Simulation summary

HfO2, (001) film, approximately 10 Å thick
functional: DFT (PBE)
ionization potential: 5.8 eV

Al5P2As3 (space group R3m, rhombohedral), Pb incorporated on the Al sublattice (site 2 of 5), 1-in-20 replacement
functional: DFT (PBEsol)
unit-cell edge length a: 3.979 Å
c: 48.80 Å
average distance from the dopant site to its 4 nearest neighbors: 2.682 Å
ΔV_atom/V_atom: 1.589 %

SnSSe (space group P-3m1, trigonal), sheet, 2 ML
functional: PBE+D3(BJ)
computed bandgap: 0.8 eV
measured: SnSSe (alloy, P-3m1): band gap 1.59 eV (nanostructure, diffuse reflectance)

MnP-type PdGe (space group Pnma), (100) surface, 11.4 Å film
functional: DFT (PBE)
work function: 4.6 eV

GaCuI4 (space group C2/m, monoclinic)
functional: PBEsol+D3
remark: doubtful: it includes the strain energy of another functional's geometry
ΔEf: -0.6 eV/atom

Zn5S3Se2(11-20) (space group R3m, rhombohedral), d_slab = 3.9 Å
functional: DFT (PBEsol)
nearest-neighbor distance averaged over all atoms: 2.276 Å
extent of the slab's atomic coordinates along the surface normal: 2.518 Å
shortest interatomic distance: 2.234 Å

NiHfSi2(100) (space group Pmn21, orthorhombic), d_slab = 7.7 Å
functional: DFT (PBEsol)
remark: doubtful: it includes the strain energy of another functional's geometry
surface energy γ: 1.6 J/m²

orthorhombic MgSiN2 (space group Pna21), (100) surface, 10.6 Å film
functional: PBE+D3
remark: doubtful: it includes the strain energy of another functional's geometry
surface energy γ: 2.4 J/m²

Zn2PI (space group R3m, rhombohedral), sheet, 1L
functional: PBE+D3(BJ)
ΔEf: -0.3 eV/atom

Ca6As3BrCl2 (space group P31m, trigonal)
functional: DFT (PBEsol)
isotropic shear modulus μ (Hill approximation): 8.99 GPa
modulus of elasticity (Hill average): 24.87 GPa
highest Γ-point phonon frequency of the simulation cell: 246.0 cm-1
mixing energy relative to Ca2AsCl and Ca2AsBr in the P3m1 structure: 2.035 meV atom⁻¹
νH: 0.384

ZrHfSe2Te2 (space group Pm, monoclinic)
functional: PBE+D3(BJ)
mean interlayer d-spacing: 6.347 Å

HfTiCrN3 (space group I4mm, tetragonal)
functional: DFT-LDA
net spin moment: 0.4 μB/atom

Ge3Si (space group P63mc, hexagonal)
functional: HSE06@PBE
computed minimum direct band gap: 0.632 eV

SnO2 (space group I-4)
functional: r2SCAN meta-GGA
remark: doubtful: it includes the strain energy of another functional's geometry
ΔEf: -1.4 eV/atom
measured: SnO2 (tetragonal, P42/mnm): formation enthalpy -580.7 kJ/mol (298 K)

ZnMg3O4(100) (space group I4/mmm, tetragonal), d_slab = 10.7 Å
functional: HSE06@PBE
computed minimum direct band gap: 4.517 eV

HfMgN2(110) (space group I-42d, tetragonal), d_slab = 8.6 Å
functional: DFT (PBEsol)
remark: doubtful: it includes the strain energy of another functional's geometry
surface energy γ: 1.9 J/m²

Ga2B2SbP3 (space group Fmm2, orthorhombic)
functional: PET-OMat-S (machine-learned potential)
average volume per atom: 18 Å3/atom

alpha-Al2O3(0001), d_slab = 6.6 Å
functional: DFT (PBE)
surface energy γ: 1.5 J/m²
measured: Al2O3 (R-3c): mean surface energy 1 J/m² (from equilibrium with liquid nickel, sessile drop)

L12 Pt3Ag
functional: SevenNet-l3i5 (machine-learned potential)
isotropic shear modulus μ (Hill approximation): 50.08 GPa
modulus of elasticity (Hill average): 138.5 GPa
mixing energy relative to Ag and Pt in the Fm-3m structure: 31.46 meV atom⁻¹
νH: 0.382
vL (polycrystal): 3.836 km/s
polycrystalline transverse sound velocity: 1.674 km/s

Sn2SeS3 (space group P-3m1, trigonal), sheet, 2 ML
functional: r²SCAN+rVV10
electron affinity: 5.3 eV

Ti2LaKO6 (space group Amm2, orthorhombic), P incorporated on the O sublattice (site 1 of 3), 8.33% P doping
functional: RPBE
total spin magnetic moment of the cell: 0.949 Bohr magnetons
maximum spin magnetic moment on a single atom: 0.269 Bohr magnetons

CuO (space group P42/mmc), (101) surface, 5.0 Å film
functional: DFT (PBE)
electronic density of states near the Fermi level (within about 0.2 eV): 0.611 states/eV per atom

MoSeTe (space group Pmma, orthorhombic), sheet, 2 ML
functional: DFT-LDA
electron affinity: 4.2 eV

ZnMgSe2(11-20) (space group P3m1, trigonal), d_slab = 6.2 Å
functional: DFT (PBE)
electron affinity: 3.5 eV